Calculations on a (110) film of BeFeNiSi (beryllium iron nickel silicide) (roughly 8 Å in thickness, outermost Be sites occupied by Mg) with GGA-PBEsol (remark: doubtful) yield a magnetization M of 0.1 μB/atom.

Calculations on the (110) surface plane of tetragonal NiCuAl2 intermetallic [#123] (film thickness 6.2 Å) with GGA-PBE yield a work function φ of 4.6 eV.

Calculations on a sheet of monoclinic Ge2SSe [#11] (thickness of 2 layers) with rVV10 yield a calculated electronic band gap of 1.2 eV. Measurements on bulk Ge2SSe (alloy, Pnma) find a band gap of 1.38 eV (polarised absorption and photoreflectance).

With GGA-PBE, we obtain for orthorhombic Si2CN4 [#41] a lattice constant a of 5.528 Å, a unit-cell edge length b of 14.01 Å and a c-axis length of 4.896 Å. Experiment gives it a = 5.44, b = 13.58, c = 4.81 Å (powder, diffraction, on the paper's own axes).

Calculations on HfSn3Se8 [P2/m] with PBE+D3(BJ) yield a cell volume per atom of 25 Å^3/atom.

With RPBE, we obtain for the (11-20) surface plane of trigonal HgZnSe2 (mercury zinc selenide) [#156] (film thickness 8.3 Å) a calculated minimum vertical band gap of 1.348 eV.

Calculations on Nb substituting for Hf (15-fold site) in Hf5Si3 [P63/mcm] (5% Nb) with r²SCAN yield a D(E) averaged from about 0.4 eV below to about 0.4 eV above EF of 0.493 states/eV per atom.

With WC, we obtain for In3GaSb3P [Pm] (remark: doubtful: it includes the strain energy of another functional's geometry) an enthalpy of formation of -0.1 eV per atom.

Calculations on trigonal Cu2InAlO4 (copper indium aluminum oxide) [#164] with GGA-PBEsol yield an enthalpy of formation of -1.6 eV per atom.

With AM05, we obtain for the (010) surface plane of orthorhombic HfPdSi (hafnium palladium silicide) [#62] (film thickness 3.9 Å) (remark: doubtful: it includes the strain energy of another functional's geometry) a γ_surf of 2.3 J m-2.

With GGA-PBE, we obtain for a sheet of BN (under +1.6% of biaxial strain in its plane) an electron affinity χ of 1.3 eV.

Calculations on Ga substituting for Si (site 2 of 5) in SnSi5 [P3m1] (20% Ga) with r²SCAN yield a lattice constant a of 3.979 Å, a c-axis length of 10.01 Å and an average nearest-neighbor distance at the 4-coordinate dopant site of 2.441 Å.